Computed values

Compound & Space group & System & Theory & Remark & Result & observed \\
\hline
rock-salt ZrN & Fm-3m & +1.5% uniaxial strain along [111] & TPSS & - & calculated band gap 0.00 eV & unstrained ZrN (Fm-3m): band gap = 0 eV (a metal, no gap) \\
Sc6Si2GeSe3 & C2/m, monoclinic & - & r2SCAN & - & density 4.243 g/cm³; mean distance to the nearest neighbour 2.719 Å; lattice constant a 6.680 Å; lattice constant b 11.56 Å; lattice constant c 6.813 Å; β of the conventional cell 109.1 ° & - \\
W5Mo4 & I4/mmm, tetragonal & under 2.5 GPa pressure & r2SCAN & - & change in volume -0.820 % & - \\
SrPtWO6 & P312, trigonal & - & BEEF-vdW & - & formation energy -1.90 eV/atom & - \\
Ba2Cu2CoO2S2 & I4/mmm, tetragonal & under 3 GPa pressure & PBEsol & - & volume 15.8 Å³/atom & - \\
Ga2BP3 & I-4m2, tetragonal & - & r2SCAN & - & volume 17.1 Å³/atom & - \\
V4WRu & Cmmm, orthorhombic & (001) biaxial strain, ε = -3% & AM05 & - & density of states within about 0.2 eV of the Fermi level 0.502 states/eV per atom & - \\
YInO3 & Pnma & - & CHGNet 0.3.0+D3(BJ) (machine-learned potential) & - & volume 13.1 Å³/atom & YInO3 (P63cm): volume = 13.86 Å³/atom (diffraction) \\
TiZr2Si2 & P4/mbm, tetragonal & - & r2SCAN+rVV10 & - & volume 17.6 Å³/atom & - \\
Se & C2/m & at 1 GPa & rVV10 & - & lowest optical phonon at the zone centre (negative if imaginary) 64.55 cm⁻¹ & - \\
CoIrNi2Cu8 & I4/mmm, tetragonal & - & r2SCAN+rVV10 & - & magnetic moment 0.24 μB/atom & - \\
BaSrTa2O6 & P4/mmm, tetragonal & - & HSE06 & - & density of states within about 0.2 eV of the Fermi level 0.210 states/eV per atom & - \\
V2CPb & P63/mmc, hexagonal & - & LAK & doubtful: it includes the strain energy of another functional's geometry & formation energy -0.13 eV/atom & - \\
Mn2RuSi & Pmmm, orthorhombic & - & optB86b-vdW & doubtful & density of states within about 0.2 eV of the Fermi level 0.623 states/eV per atom; mean Fermi velocity 2.359 10⁵ m/s; spin polarisation near the Fermi level 85.64 %; largest spin moment on one atom 2.680 μB & - \\
NaAg2InCl6 & R3 & - & MACE-MPA-0 (machine-learned potential) & - & volume 25.8 Å³/atom & - \\
IrGaGe & F-43m & - & SevenNet-l3i5 (machine-learned potential) & - & formation energy -0.36 eV/atom & - \\
LaBS3 & C2/m, monoclinic & - & r2SCAN & - & formation energy -1.48 eV/atom & - \\
LiMgH3 & R3c, rhombohedral & [11-20]–[1-100] shear strain: +0.75% & PBEsol & - & energy relative to the unstrained cell 0.052 meV/atom; shear stress 0.243 GPa & - \\
AgNO3 & R3c, rhombohedral & - & MS0 & - & formation energy -0.21 eV/atom & AgNO3 (orthorhombic, Pbca): formation enthalpy = -123 kJ/mol (293 K) \\
CuCd2 & Fm-3m & - & LDA & - & density of states within about 0.4 eV of the Fermi level 0.380 states/eV per atom & - \\
Ga2SiSe & I-42d, tetragonal & (100) biaxial strain, ε = +0.5% & r2SCAN & - & volume 23.3 Å³/atom & - \\
BaY2O4 & Fd-3m, cubic & - & PBEsol & - & electron effective mass 0.45 m_e & - \\
RuWO4 & I41md, tetragonal & - & HSE06 & - & volume 10.8 Å³/atom & - \\
Hf2TaNbC4 & Cmmm, orthorhombic & - & PBEsol & - & formation energy -0.85 eV/atom & - \\